Computed values

* PbSn4GeSi2 in Cm: hybrid DFT (HSE06) atomic volume 29.8 Å³/atom
* Al3Pt4La in R-3m: optB88-vdW atomic volume 18.2 Å³/atom
* Th3Se3H3IBr2 in Cm: r2SCAN+rVV10 atomic volume 25.0 Å³/atom
* MgKP in P4/nmm: SCAN+rVV10 atomic volume 24.5 Å³/atom
* TlHg2CuTe4 in Cm: DFT (r2SCAN) atomic volume 33.4 Å³/atom
* AsF3 (trifluoroarsine) in Pna2_1: HSE06+D3(BJ) atomic volume 16.4 Å³/atom
* PbSiGe2 in C2/m, +3% uniaxial strain along [010]: DFT (r2SCAN) atomic volume 26.5 Å³/atom
* Ag2MgGeSe4 in I-4, uniaxial strain ε = +1.6% along [100]: vdW-DF3-opt1 atomic volume 25.2 Å³/atom
* InTlSeBr6 in I-4: PET-OMat-S (machine-learned potential) atomic volume 33.5 Å³/atom
* La2O2Se (lanthanum oxyselenide) in P-3m1, external pressure of 1 GPa: optB88-vdW atomic volume 20.6 Å³/atom; vs observed: La2O2Se (P-3m1) at ambient pressure: volume 20.44 Å³/atom (diffraction)
* PtAlGe in F-43m: PBEsol+SOC atomic volume 17.2 Å³/atom
* ZnBa2F6 in P-3m1: DFT (r2SCAN) atomic volume 14.5 Å³/atom